orthorhombic P4Se3O4 in Amm2, orthorhombic | WC | density of states within about 0.4 eV of the Fermi level 0.350 states/eV per atom
monoclinic Ag2Y2Se3S in Cm, monoclinic | HISS | calculated smallest direct gap 3.151 eV
cubic ZnBa2SeO6 in Fm-3m, cubic, (001) biaxial strain, ε = +1.2% | DFT (PBEsol) | energy relative to the unstrained cell 1.180 meV/atom | mean in-plane stress, positive in tension 1.200 GPa
cubic perovskite SrFeO3 in Pm-3m | rVV10 | density of states within about 0.2 eV of the Fermi level 0.244 states/eV per atom | spin polarisation near the Fermi level -31.02 % | largest spin moment on one atom 2.821 μB [lab value: ordered moment 2.96 μB (for Fe, at 2 K, by neutron diffraction, on a single crystal)]
rhombohedral CS14 in R-3m, rhombohedral | r2SCAN+D3(BJ) | volume 25.6 Å³ per atom [lab value: volume 25.30 Å³/atom (diffraction)]
rhombohedral Mg2SeTe in R-3m, rhombohedral | optB88-vdW | mean electron effective mass 0.23 electron masses
rhombohedral MoMnF6 in R-3, rhombohedral | r2SCAN meta-GGA | density of states within about 0.2 eV of the Fermi level 0.634 states/eV per atom | spin polarisation near the Fermi level 100 % | largest spin moment on one atom 4.294 μB
monoclinic Al2SSe2 in Cm, monoclinic | TM | mean electron effective mass 0.38 electron masses
rhombohedral Zn3Cd4S5Te2 in R3m, rhombohedral, (0001) biaxial strain, ε = +1% | r2SCAN meta-GGA | lowest optical phonon at the zone centre (negative if imaginary) 18.30 cm⁻¹
trigonal Sn3SSe3Te2 in P3m1, trigonal, lattice parameters set to Zr3SSe3Te2 values | rVV10 | density of states within about 0.2 eV of the Fermi level 0.407 states/eV per atom
tetragonal Cd2Mg2CsAs3 in P4mm, tetragonal | PET-OMat-S (machine-learned potential) | volume 28.3 Å³ per atom
Nb3Co in Pm-3n | MACE-MPA-0 (machine-learned potential) (remark: without LO-TO splitting) | highest zone-center phonon frequency 288 cm⁻¹
trigonal SnNb2S6 in P-3m1, trigonal | PBEsol+DMFT | largest lasting moment of a d shell in the paramagnet 0.194 μB | largest instantaneous moment of a d shell 1.680 μB | mass enhancement of the quasiparticles 1.156
tetragonal NiPtCo2 in I4/mmm, tetragonal | PET-OMat-S (machine-learned potential) | volume 12.2 Å³ per atom
tetragonal PbZrLa in P4/nmm, tetragonal | HSE06 hybrid DFT | volume 29.8 Å³ per atom
tetragonal Ni2KSe2 in I4/mmm, tetragonal | SevenNet-l3i5 (machine-learned potential) | volume 20.4 Å³ per atom [lab value: volume 20.49 Å³/atom (diffraction)]